Calculated properties

## CB4Cl6O [R3m, No. 160]
GW (G0W0 from HSE06) results
calculated band gap Eg: 7.42 eV

## A-type Tb2O3
r2SCAN results
volume: 14.0 Å³/atom
measured: Tb2O3 (C2/m): volume = 14.19 Å³/atom (diffraction)